Computed values

GGA-PBEsol predicts that CdF₆Si (R3̄) has a lowest Γ-point phonon frequency excluding acoustic modes (imaginary reported as negative) of 106.5 cm-1, a mean electronic dielectric constant ε∞ of 2.205, a long-wavelength refractive index n∞ averaged over polarisation directions of 1.485 and a birefringence (ne − no) of 0.008.
r²SCAN+D3(BJ) gives Cd4SnGeO8 (C2/m) (remark: without LO-TO splitting) a highest Γ-point phonon frequency of 646 cm-1.
In experiments on CaNb2O6 (Pbcn), the volume is 12.41 Å³/atom (diffraction). r2SCAN meta-GGA predicts that CaNb₂O₆ (C2/m) has a V/N of 13.8 Å³ per atom.
GGA-PBEsol gives Ni₆SnTa (P4/mmm) a heat of formation of -0.31 eV per atom.
HSE06 hybrid DFT predicts that ordered Mg₀.₇₅Zn₀.₂₅O (Cmmm) (+2.4% biaxial strain in the (001) plane) has a calculated electronic band gap of 4.87 eV.
r2SCAN meta-GGA predicts that F₃Pd (R3̄c) (+1.8% shear strain between [1-100] and [11-20]) has a mean nearest-neighbour distance of 2.005 Å, a min. Pd–1NN distance of 2.002 Å and a longest Pd–neighbour distance in the first coordination sphere of 2.011 Å.
PET-OMat-S (machine-learned potential) predicts that AlHKSb (R3m) has a lowest Γ-point phonon frequency excluding acoustic modes (imaginary reported as negative) of 76.85 cm-1.
r2SCAN meta-GGA predicts that ordered Pt₂Ge₀.₅Si₀.₅ (P4mm) has a calculated electronic band gap of 0.00 eV.